First-principles data

[DFT (r2SCAN)] Ba2YTiO5(OH) (Cm): total magnetic moment per atom = 0.00 Bohr magnetons per atom
[r²SCAN+rVV10] delafossite CuGaO2 (R-3m): ΔE_f = -1.55 eV atom⁻¹
[linear response in PBEsol] AuS₂Ta (No. 187): λ = 0.24
[DFT (r2SCAN)] BeF₄Pb (No. 62): cell volume per atom = 12.7 Å³/atom; vs experimental value: volume = 12.91 Å³/atom (diffraction)
[r²SCAN+U] P2-CoNaO₂: cell volume per atom = 9.3 Å³/atom
[DFT (r2SCAN)] CaP2O6 (P43212), no spin: density ρ = 2.54 g cm⁻³, crystal binding energy relative to isolated atoms = 5.57 eV atom⁻¹; vs experimental value: CaP2O6 (tetragonal): density = 2.82 g/cm³
[PBEsol, quasi-harmonic to first order] YCdTlPb (Pmmm): α_L (directional mean, 300 K, PBEsol) = 19.2 ×10⁻⁶ K⁻¹, thermodynamic Gruneisen parameter γ_th from PBEsol at T = 300 K = 2.02, isochoric thermal pressure coefficient at 300 K calculated with the PBEsol functional = 3.33 MPa/K
[DFT (r2SCAN)] NiP₃Si₂ (No. 119): frequency of the highest optical mode at q = 0 neglecting LO–TO splitting = 503 cm^-1, lowest optic-mode frequency ω_opt,min = 124 cm^-1, root mean square phonon frequency ω_rms = 327 cm^-1
[hybrid DFT (HSE06)] In₂MgSe₄ (No. 166): theoretical energy band gap = 1.36 eV
[r²SCAN+rVV10] Br₂GeH₃N (No. 8): total magnetic moment per atom = 0.00 Bohr magnetons per atom
[DFT (r2SCAN)] Cl₄ORbTa (No. 13): high-frequency dielectric constant = 3.37
[r²SCAN+rVV10] Sr3OI3Br (P-1): cell volume per atom = 32.6 Å³/atom
[hybrid DFT (HSE06)] Li₂O₂ (No. 187): total magnetic moment per atom = 0.00 Bohr magnetons per atom
[r²SCAN with independent particles and r²SCAN's gap, where absorption reaches 1 per μm] CdMgP₄Sn₂ (No. 7): absorption onset (α = 1 μm⁻¹) = 1.50 eV
[Boltzmann equation in PET-OMat, on a structure that the potential relaxed and DFT didn't] C₆NiSr₃ (No. 176), temperature: 300: directionally averaged lattice contribution to the thermal conductivity at 300 K (MLFF + BTE) = 2.23 W m⁻¹ K⁻¹, lattice thermal conductivity along the most conductive direction at 300 K from the Boltzmann transport equation with a machine-learned potential = 2.82 W m⁻¹ K⁻¹, lowest directional lattice thermal conductivity at 300 K from the Boltzmann transport equation with a machine-learning interatomic potential = 1.93 W m⁻¹ K⁻¹, MLIP-based Boltzmann-transport lattice thermal conductivity anisotropy (highest/lowest direction) at 300 K = 1.46, orientation-averaged phonon thermal conductivity at 300 K excluding phonon-isotope scattering (BTE with MLIP force constants) = 2.24 W m⁻¹ K⁻¹, mean relative phonon linewidth at 300 K (BTE, machine-learning potential) = 7.6 %
[DFT (r2SCAN)] BaHNiP (No. 123): intermediate plasma frequency ω_p normalized to the smallest ω_p = 14.6
[DFT (r2SCAN)] Ti2TaC3 (P-3m1): cell volume per atom = 10.5 Å³/atom
[PBEsol with the coupling to phonons] LiRu₂Ta (No. 225): Sommerfeld constant γ = 11.42 mJ/(mol K²)
[r²SCAN+rVV10] AlInSb₂ (No. 156): ΔE_f = -0.20 eV atom⁻¹
[PET-OMat, quasi-harmonic to first order, on a structure that the potential relaxed and DFT didn't] PbSbTl₂ (No. 129): direction-averaged linear CTE at 300 K (MLIP) = 34.9 ×10⁻⁶ K⁻¹, MLIP-predicted mode-averaged Gruneisen parameter at T = 300 K = 2.43, thermal pressure coefficient αK_T at 300 K (MLIP) = 3.17 MPa/K, MLIP-predicted coefficient of thermal expansion α_a at 300 K = 9.8 ×10⁻⁶ K⁻¹, α_b (300 K, MLIP) = 9.8 ×10⁻⁶ K⁻¹, thermal expansion coefficient along the c axis at 300 K from a machine-learned potential = 85.2 ×10⁻⁶ K⁻¹
[r²SCAN+rVV10] FRbS₂Zr (No. 11): total magnetic moment per atom = 0.00 Bohr magnetons per atom
[r²SCAN with spin-orbit coupling] BrGeI₂Tl (No. 7): r2SCAN spin splitting at the valence band maximum = 2 meV, r2SCAN Rashba coefficient α_R at the valence band maximum = 0.20 eV Å, r2SCAN share of the spin texture along one axis near the VBM = 57 %, r2SCAN overall share of valence-band-edge spins along a single axis = 57 %, r2SCAN spin splitting at the conduction band minimum = 62 meV
[isotropic Eliashberg theory in PBEsol] Rh2S (Fm-3m): superconducting critical temperature T_c from the isotropic Eliashberg equations = 7.3 K
[DFT (r2SCAN)] Cs₃F₅Pd (No. 62): ΔE_f = -2.48 eV atom⁻¹